crystal; space group; system; experimental value; method; result
monoclinic Y7Ta9O33; Cm, #8; -; -; DFT-HSE06; computed band gap 4.65 eV
Sr2Ho3Ir4Ge10; P4/mbm; -; -; DFT-r2SCAN; energy of formation -0.77 eV per atom
HgZnO2; R-3m; -; -; DFT-r2SCAN; computed least direct gap 1.11 eV
orthorhombic BeThN2; Pna21, #33; -; -; r²SCANh; net moment 0.00 μB per atom
GaVO4; P3121; (01-12) surface; -; DFT-r2SCAN; adsorption energy of whole CH4 in r2SCAN -0.12 eV
monoclinic Bi3GaS6; P21/m, #11; -; -; r²SCAN+rVV10; net moment 0.00 μB per atom
tetragonal Zr5In12Sn3; I4/m, #87; H in an interstitial position; -; DFT (LDA); "binding energy of one added H atom -0.44 eV; volume that one added H atom takes up 4.3 Å³; change of the cell's net moment with one H atom added 0.00 μB"
spinel CdSc2Se4; -; (3 1 0) facet; -; r²SCAN+rVV10; surface energy 0.75 J/m²
tetragonal LiGdOSe; P4/nmm, #129; -; -; PBEsol ΔSCF, scaled to measurement; estimated energy of Ce³⁺'s lowest 4f-5d absorption 2.89 eV
rhombohedral Cu3Te; R-3m, #166; (0001) facet; -; DFT-r2SCAN; work function 4.81 eV
rhombohedral LiMg2AlTeSe2S; R-3m, #166; -; -; DFT-r2SCAN; net moment 0.00 μB per atom
rhombohedral Lu8Sc7In4HfN20; R3m, #160; (01-15) facet; -; DFT-r2SCAN; surface energy 1.22 J/m²
trigonal CaCdAlSiAs; P3m1, #156; -; -; DFT-HSE06; computed band gap 0.65 eV
TaIrGe; Pnma; -; TaIrGe (cubic half-Heusler (LiAlSi-type), F-43m): band gap 1.64 eV (ceramic, 300 K, UV-vis diffuse reflectance); DFT-r2SCAN; computed band gap 0.00 eV
beta-GaSe; P63/mmc; -; -; r²SCAN+rVV10; net moment 0.00 μB per atom
HfGe2; P6222; -; -; r²SCAN+rVV10; "density 10.30 g/cm³; energy above competing phases 60 meV/atom; cohesive energy 5.39 eV/atom; states at Fermi level 0.33 per eV per atom"
trigonal BiTe2; P-3m1, #164; (01-11) facet; -; rev-vdW-DF2; work function 4.62 eV
monoclinic Cu2SiSe3; Cc, #9; H in an interstitial position; -; r²SCAN, against HSE06's band edges; "defect's donor level, below the conduction-band bottom 0.96 eV; defect's acceptor level, above the valence-band top 0.44 eV; defect's deepest level, from the nearer band edge 0.44 eV; formation energy of interstitial H⁺ at the valence-band top 1.25 eV"
triclinic Li4Mg2GeSi3Te4Se8; P1, #1; -; -; r²SCANh; volume 26.6 Å³ per atom
ScGa15N16; I-43m; -; -; DFT-HSE06; computed band gap 3.17 eV
triclinic RbCa2La2BiFe2TiO12; P-1, #2; -; -; DFT-r2SCAN; bulk modulus 69 GPa
orthorhombic Ca2LaMg2Ge2O8(AsO4); Ibca, #73; -; -; DFT-r2SCAN; bulk modulus 126 GPa
orthorhombic Ba3MoN4; Pbca, #61; C on the N site; -; the study of a defect (r²SCAN, against HSE06's band edges); defect's formation energy in mid-gap, under the growth that favours it 1.51 eV
Sc2GaSiSe4; P-3m1; -; -; DFT-HSE06; energy of formation -1.35 eV per atom
orthorhombic PdS2; Pbca; -; -; DFT-HSE06; computed least direct gap 1.74 eV
tetragonal BeAl2Ge2O8; I41/acd, #142; -; -; DFT-HSE06; computed least direct gap 5.66 eV
monoclinic Be2Au4O5(OH)3F3; P21/m, #11; -; -; r²SCAN+rVV10; "density 7.69 g/cm³; energy above competing phases 54 meV/atom; cohesive energy 4.00 eV/atom"
3R-AgAlO2; -; (01-12) facet; -; DFT-r2SCAN; surface energy 0.99 J/m²
orthorhombic Sr15Cu32ScO31N; Pmm2, #25; -; -; B3LYP; computed band gap 3.27 eV
cubic MnO2; Pa-3, #205; -; MnO2 (P42/mnm): ordered moment 2.34 μB (for Mn); DFT-r2SCAN; "largest atomic moment 2.47 μB; magnetisation 0.00 T; lead of parallel spins over the best other order -74 meV per magnetic atom"
orthorhombic K2BaAu4; Pmma, #51; -; -; DFT-r2SCAN; "density 7.81 g/cm³; energy above competing phases 9 meV/atom; cohesive energy 3.02 eV/atom; states at Fermi level 0.20 per eV per atom"
tetragonal Cu15Sb4BS20; I-4, #82; -; -; DFT-r2SCAN; computed band gap 0.00 eV